Calculated properties

Task: estimate the PBEsol result for zinc germanium dinitride (11-20) (R3m, rhombohedral) (t_film = 6.4 Å).
Answer: CBM depth below vacuum 4.97 eV

As measured, TiSi2 (Fddd) has a work function of 3.95 eV.
Task: estimate the vdW-DF-cx result for C54 titanium disilicide (001) (Fddd, orthorhombic) (t_film = 4.2 Å).
Answer: work function 4.14 eV

Q: What does LDA give for rock-salt titanium(III) nitride (Fm-3m, cubic)?
A: The DOS within ~0.2 eV of EF is 0.402 states/eV per atom and the Fermi velocity averaged over the Fermi surface is 7.310 10⁵ m/s.

Task: estimate the PBEsol result for a neutral Na-on-Nb antisite in Na2TaNbO6 (R-3) (40-atom cell).
Answer: mean radial displacement of the defect's first coordination shell (positive outward) 0.148 Å and largest atomic shift in the host crystal 0.359 Å

Q: What does PBE give for Sr3CaPb12 (Im-3m)?
A: The cell volume per atom is 31.9 Å³ per atom.

Measurements on BaTiO3 (P4mm) find a band gap of 3.3 eV (n-type).
Q: What does HSE06 give for barium metatitanate (Pm, monoclinic)?
A: The computed largest gap near EF is 3.436 eV and the computed energy of the lowest unoccupied state relative to the highest occupied state is 3.436 eV.

Q: What does PET-OMat-S (machine-learned potential) give for Y3Sc3FeP2 (Amm2)?
A: The cell volume per atom is 21.1 Å³ per atom.

Q: What does r²SCAN give for Sc2AsPO8 (I-4m2, tetragonal)?
A: The ΔHf is -2.85 eV/atom.

Task: estimate the r²SCAN result for a Sn_{Sb} center (site 1 of 2) in GeBi2Sb2Te7 (P3m1, trigonal) (on 1 of 6 sublattice sites) (remark: doubtful: it includes the strain energy of another functional's geometry).
Answer: substitutional energy -0.11 eV

Q: What does PBE give for In2CS (11-20) (R3m, rhombohedral) (t_film = 5.8 Å)?
A: The valence band maximum below the vacuum level is 4.75 eV.

When ZrO2 (Pca21) is measured, the volume is 11.28 Å³/atom (diffraction).
Q: What does PBEsol give for ZrO2 (Pca21)?
A: The cell volume per atom is 11.2 Å³ per atom.

Experiment gives Zr (α (hcp), P63/mmc) a mean surface energy of 1.9 J/m².
Q: What does EAM (force field) give for α-zirconium (0001) (P6_3/mmc, hexagonal) (t_film = 7.7 Å)?
A: The surface energy σ is 1.53 J/m2.

As measured, bulk AgCd (Pm-3m) has a band gap of 0 eV (metallic, no gap).
Q: What does PBEsol give for B2 AgCd (110) (t_film = 7.0 Å)?
A: The computed electronic band gap is 0.00 eV.

Q: What does PBEsol give for Cu substituting for Ni in YNi2Si2 (I4/mmm) (25% Cu)?
A: The DOS within ~0.4 eV of EF is 0.495 states/eV per atom.

As measured, SnO2 (P42/mnm) has an electron affinity of 4.8 eV.
Task: estimate the LDA result for tin(IV) oxide (0001) (P3_121, trigonal) (t_film = 6.3 Å).
Answer: CBM depth below vacuum 6.48 eV

Task: estimate the r²SCAN result for FeCo5 (11-20) (P-6m2, hexagonal) (t_film = 7.4 Å).
Answer: magnetization M 1.98 Bohr magnetons per atom

Experimentally, HgS (F-43m) has an optical gap of 0.54 eV (film, absorption edge from transmission and reflection).
Task: estimate the HSE03 result for β-HgS (F-43m).
Answer: computed electronic band gap 0.25 eV

Q: What does MACE-MPA-0 (machine-learned potential) give for disilicon dinitride oxide (110) (Cmc2_1, orthorhombic) (t_film = 14.1 Å)?
A: The surface energy σ is 1.80 J/m2.

Experiment gives SiO2 (amorphous) an ionisation energy of 9.4 eV.
Task: estimate the PBEsol result for the (0001) surface of α-quartz SiO2 (P3221) (9.1 Å film).
Answer: valence band maximum below the vacuum level 8.39 eV

Task: estimate the PBE result for MgZnO2 (11-20) (P3m1, trigonal) (t_film = 4.9 Å).
Answer: CBM depth below vacuum 3.56 eV

Task: estimate the rVV10 result for V2Sn2S6TeSe (P3m1, trigonal).
Answer: magnetization M 0.18 Bohr magnetons per atom

Q: What does PBE give for AgCu2Sn (P2_1/m, monoclinic)?
A: The shortest interatomic distance is 2.622 Å.

As measured, GaAl2N3 (alloy, P63mc) has a band gap of 4.87 eV (film, optical transmittance and reflectance).
Q: What does r²SCAN give for a neutral V_{Al} center (site 1 of 2) in GaAl2N3 (Cmc2_1, orthorhombic) (48 atoms/cell)?
A: The computed largest gap near EF is 2.489 eV and the computed energy of the lowest unoccupied state relative to the highest occupied state is 0.640 eV.

Task: estimate the r²SCAN result for NiAs-type nickel bismuthide (11-20) (t_film = 6.2 Å).
Answer: nearest-neighbor distance averaged over all atoms 2.620 Å, extent of the slab's atomic coordinates along the surface normal 4.189 Å and shortest interatomic distance 2.578 Å

Q: What does PBEsol give for a (100) film of IrTe2 (about 10 Å thick, with Se for the outermost Te)?
A: The DOS within ~0.2 eV of EF is 0.671 states/eV per atom.

Q: What does PBEsol give for MgPtTiO4 (Imma)?
A: The ΔHf is -2.06 eV/atom.

Task: estimate the r²SCAN result for a neutral Si_{i} center in HfSiC2 (R3m, rhombohedral) (pure-element reservoirs, 28-atom supercell) (remark: doubtful: it includes the strain energy of another functional's geometry).
Answer: E_form 1.89 eV

Task: estimate the PBE+D3(BJ) result for a sheet of TiSSe (P-3m1) (2 layers).
Answer: cleavage energy Ecl 0.51 J/m2

Task: estimate the PBE result for Sc3In2GaN6 (R3, rhombohedral).
Answer: cell volume per atom 14.5 Å³ per atom

Q: What does PBE give for Mg4AlIn3 (R-3m, rhombohedral)?
A: The DOS within ~0.4 eV of EF is 0.395 states/eV per atom.

Task: estimate the PBEsol result for the (11-20) surface of Ta2Nb2C3 (R3m) (6.2 Å film).
Answer: surface energy σ 3.61 J/m2

Task: estimate the PBEsol result for the (110) surface of LiMg2Ag (Fm-3m) (9.4 Å film).
Answer: work function 3.93 eV